Simulation summary

Ga2PAs [Pm] by TASK -> calculated max. energy gap near EF 2.030 eV, calculated E_LUMO − E_HOMO 2.030 eV; vs experiment: Ga2PAs (alloy, F-43m): band gap 2.0 eV (300 K)
Hf2SSe3, Te substitutional on Se (site 1 of 3) in a sheet, 1 in 18 by HSE06 -> calculated max. energy gap near EF 1.286 eV, calculated E_LUMO − E_HOMO 1.286 eV
Cs3Y3Zn3BiSe8 [Cmcm], far pair by HSE06 (remark: doubtful) -> calculated max. energy gap near EF 1.828 eV
ScIn3Ga4N8 [Pm], Hg substitutional on In (site 2 of 3), 1 in 6 by HSE06 -> calculated max. energy gap near EF 1.273 eV, calculated E_LUMO − E_HOMO 0.000 eV
MgLa3AlS7 [P63] by HSE06 -> calculated max. energy gap near EF 3.364 eV, calculated E_LUMO − E_HOMO 3.364 eV
MgCd3Te4 [I-42m], neutral O interstitial, 40-atom cell by HSEsol -> calculated max. energy gap near EF 1.851 eV, calculated E_LUMO − E_HOMO 1.851 eV
TaGaOCl4, 2D sheet by HLE17 -> calculated max. energy gap near EF 2.221 eV, calculated E_LUMO − E_HOMO 2.221 eV
Sc4Al3N7 [Cm], neutral Sc-site vacancy (site 1 of 4), 42-atom cell by HISS (remark: doubtful: the moment doesn't fit the electron count, so bands are partly filled on this k-mesh) -> calculated max. energy gap near EF 1.371 eV, calculated E_LUMO − E_HOMO 0.000 eV, net spin magnetization integrated over the cell 1.5 μB, maximum spin magnetic moment on a single atom 0.575 μB
GaAl2BAs4 [R3m], Sn substitutional on Ga, 1 in 4 by mBEEF -> calculated max. energy gap near EF 0.702 eV, calculated E_LUMO − E_HOMO 0.000 eV
NbPO5 [P4/nmm], Sn substitutional on Nb, 1 in 4 by DSH (remark: doubtful) -> calculated max. energy gap near EF 3.548 eV
TlBr2I [C2/m] by DD-r2SCANH -> calculated max. energy gap near EF 2.854 eV, calculated E_LUMO − E_HOMO 2.854 eV
Y6ScAlN8 [P2/m], neutral Sc-on-Y antisite defect (site 4 of 4), 32-atom cell by r2SCAN+D3(BJ) -> calculated max. energy gap near EF 0.604 eV, calculated E_LUMO − E_HOMO 0.604 eV
TiGeO4 [P21212], Sb substitutional on Ge, 1 in 8 by r2SCAN+D3(BJ)+SOC -> calculated max. energy gap near EF 2.720 eV, calculated E_LUMO − E_HOMO 0.000 eV
Bi3InS6 [Cmc21], neutral Bi vacancy (site 1 of 2), 40-atom cell by HSE06 -> calculated max. energy gap near EF 1.281 eV, calculated E_LUMO − E_HOMO 0.000 eV
TiMo4S8Se2, W substitutional on Mo (site 2 of 4) in a sheet, 1 in 8 by HSEsol -> calculated max. energy gap near EF 1.115 eV, calculated E_LUMO − E_HOMO 0.344 eV
zincblende AlP [F-43m], Te substitutional on Al, 6.25% Te by SCAN (remark: doubtful: the moment doesn't fit the electron count, so bands are partly filled on this k-mesh) -> calculated max. energy gap near EF 0.570 eV, calculated E_LUMO − E_HOMO 0.000 eV; vs experiment: undoped AlP (F-43m): band gap 2.5 eV
In5GaAs6 [P3m1] by r2SCAN0 -> calculated max. energy gap near EF 1.211 eV, calculated E_LUMO − E_HOMO 1.211 eV
Rb2LaBiS4 [P2/m], neutral S-site vacancy (next to 1 Bi and 2 La), 32-atom cell by HSE06 -> calculated max. energy gap near EF 1.615 eV, calculated E_LUMO − E_HOMO 1.615 eV
BeCd4Te5 [Cm] by r2SCAN -> calculated max. energy gap near EF 1.442 eV, calculated E_LUMO − E_HOMO 1.442 eV
AgAlSnSe4 [Imma], neutral Al-on-Ag antisite, 28-atom cell by HSE06 -> calculated max. energy gap near EF 0.323 eV, calculated E_LUMO − E_HOMO 0.000 eV; vs experiment: undoped AgAlSnSe4 (tetragonal): band gap 1.85 eV
rhombohedral BaTiO3 [R3m], Rb substituting for Ba, 1 in 9 by HSE06 -> calculated max. energy gap near EF 3.778 eV, calculated E_LUMO − E_HOMO 0.000 eV, maximum spin magnetic moment on a single atom 0.051 μB; vs experiment: undoped BaTiO3 (tetragonal, P4mm): band gap 3.3 eV
Sn2WMo2S10 [P1], In substituting for Sn, 1 in 4 by r2SCAN+rVV10 -> calculated max. energy gap near EF 0.347 eV, calculated E_LUMO − E_HOMO 0.000 eV
zincblende CdS, Fe substitutional on Cd, 1 in 16 by B3PW91 (remark: doubtful) -> calculated max. energy gap near EF 1.344 eV; vs experiment: undoped CdS (sphalerite, F-43m): band gap 2.4 eV
CuBC4N4 [P-43m], In substituting for Cu, 1 in 4 by PBEsol+U -> calculated max. energy gap near EF 3.201 eV, calculated E_LUMO − E_HOMO 0.000 eV
Sr2AlNbO6 [Fm-3m] by PBE0 -> calculated max. energy gap near EF 5.372 eV, calculated E_LUMO − E_HOMO 5.372 eV
InGaP2 [P-4m2], Si substitutional on P (next to 4 In), 1 in 12 by HSE06 -> calculated max. energy gap near EF 1.412 eV, calculated E_LUMO − E_HOMO 0.000 eV; vs experiment: undoped InGaP2 (phase not stated): band gap 1.86 eV (lattice-matched to GaAs; varies with ordering)
wolframite-type GaTaO4, S substitutional on O (next to 1 Ga and 2 Ta), 6.25% S by PBEsol0 -> calculated max. energy gap near EF 4.170 eV, calculated E_LUMO − E_HOMO 4.170 eV; vs experiment: undoped GaTaO4 (P2/c): band gap 4.61 eV (powder, diffuse reflectance)
BaGa2O4 [Ama2] by optB88-vdW -> calculated max. energy gap near EF 3.047 eV, calculated E_LUMO − E_HOMO 3.047 eV
Na2AcSbTe4 [P2/m], neutral Te-on-Sb antisite, 32-atom cell by HSE06 -> calculated max. energy gap near EF 0.809 eV, calculated E_LUMO − E_HOMO 0.000 eV
K2ZnGe2O6 [C2221], Hg substitutional on Zn, 1 in 4 by HSE06 -> calculated max. energy gap near EF 4.137 eV, calculated E_LUMO − E_HOMO 4.137 eV
KTlCl2 [P4/mmm], Sr substitutional on K, 1 in 8 by PBEsol+D3(BJ) -> calculated max. energy gap near EF 2.036 eV, calculated E_LUMO − E_HOMO 0.000 eV
Y2Sc2In3N7 [R3m], neutral In vacancy (site 1 of 3), 42-atom cell by HSE06 (remark: doubtful: the moment doesn't fit the electron count, so bands are partly filled on this k-mesh) -> calculated max. energy gap near EF 1.844 eV, calculated E_LUMO − E_HOMO 0.000 eV, net spin magnetization integrated over the cell 2.5 μB, maximum spin magnetic moment on a single atom 0.489 μB